First-principles data

Compound; Symmetry; Case; Method; Remark; Result; experimental value
Nb₂H; #21; -; r²SCAN; -; heat of formation -0.2 eV/atom; -
OsLaH₆; #166; -; HSE06; doubtful: it includes the strain energy of another functional's geometry; heat of formation -0.3 eV/atom; -
AgKC₂; #123; -2.25% biaxial strain in the (110) plane; LDA; without LO-TO splitting; top zone-centre optical mode 2088 cm⁻¹; unstrained AgKC2 (P4/mmm): highest zone-centre phonon 1963 cm⁻¹ (Raman)
HgCd₂Mg₃S₆; #156; -; HSE06; -; heat of formation -1.1 eV/atom; -
ZrMoHfCN₂; #63; -; r²SCAN; -; electronic DOS in a window of about ±0.4 eV centered on the Fermi energy 0.534 states/eV per atom; -
AlN; Fm-3m; +1.6% uniaxial strain along [111]; LDA; -; "energy difference ΔE with respect to the unstrained lattice 4.194 meV per atom; longitudinal stress in uniaxial tension (+) or compression (−) 10.99 GPa"; -
ZnHg₂MgCd₂S₆; #8; -2% biaxial strain in the (001) plane; HSE06; -; calculated electronic band gap 1.8 eV; -
chalcopyrite ZnGeSb2; I-42d; -1.5% biaxial strain in the (001) plane; r²SCAN; without LO-TO splitting; top zone-centre optical mode 231 cm⁻¹; -
hafnium silicate (HfSiO₄); #141; -; DD-PBE0; -; calculated electronic band gap 8.0 eV; HfSiO4 (amorphous): band gap 6.0 eV
MgYAuAg; F-43m; -; PBEsol; -; B0 85 GPa; -
KN3; R-3m; -; PBEsol; without LO-TO splitting; top zone-centre optical mode 2171 cm⁻¹; KN3 (I4/mcm): highest zone-centre phonon 2030 cm⁻¹ (powder, IR spectroscopy)
Ga2Al2P3Sb; C2; -; SG4; -; volume 22 Å³/atom; -
ordered Ba₀.₅Sr₀.₅Cl₂; #166; -; r2SCAN+D3(BJ)-ATM; -; electron effective mass m* 0.91 mₑ; -
PtPd3; Cmmm; -; r²SCAN; -; "crystal density 14.26 g/cm3; mean nearest-neighbour distance 2.764 Å; length of lattice vector a 5.527 Å; b lattice parameter 7.820 Å; unit cell dimension c 2.772 Å; shortest interatomic distance involving Pt 2.764 Å"; -
marcasite-type FeSe2; Pnnm; +3% biaxial strain in the (010) plane; r²SCAN; -; "energy difference ΔE with respect to the unstrained lattice 26.57 meV per atom; ⟨σ∥⟩ (tension positive) 8.180 GPa"; -
ordered InAs₀.₂₅P₀.₇₅; #221; -2% uniaxial strain along [110]; HSE06; -; lowest Γ-point phonon frequency excluding acoustic modes (imaginary reported as negative) 40.52 cm⁻¹; -
1T-VSe2; P-3m1; -; HSE06; -; "electronic DOS in a window of about ±0.4 eV centered on the Fermi energy 0.339 states/eV per atom; spin polarization around the Fermi energy 83.13 %; largest on-site spin moment 1.317 Bohr magnetons"; -
ZrIrGe; P-6m2; -; r²SCAN; -; heat of formation -0.9 eV/atom; -
CaWO4; I41/a; +3% uniaxial strain along [001], other dimensions held; r²SCAN; -; lowest Γ-point phonon frequency excluding acoustic modes (imaginary reported as negative) 80.19 cm⁻¹; -
Hf4AuC2P; P-6m2; -; PBEsol; without LO-TO splitting; top zone-centre optical mode 540 cm⁻¹; -
Co₂CaSiSb; #107; +2.4% biaxial strain in the (001) plane, other dimensions held; MACE-MPA-0 (machine-learned potential); -; "energy difference ΔE with respect to the unstrained lattice 11.04 meV per atom; ⟨σ∥⟩ (tension positive) 4.115 GPa"; -
Zn₃Cd₄S₅Te₂; #160; -1% biaxial strain in the (0001) plane; r2SCAN+rVV10; -; volume 25 Å³/atom; -
LiKO; #139; -; PBEsol; -; volume 19 Å³/atom; -
AlCuPdIr; #216; -; MACE-MPA-0 (machine-learned potential); -; "longitudinal acoustic velocity (polycrystalline average) 4.836 km/s; aggregate shear-wave velocity VS 2.315 km/s; Debye temperature ΘD from the average sound velocity 324.3 K"; -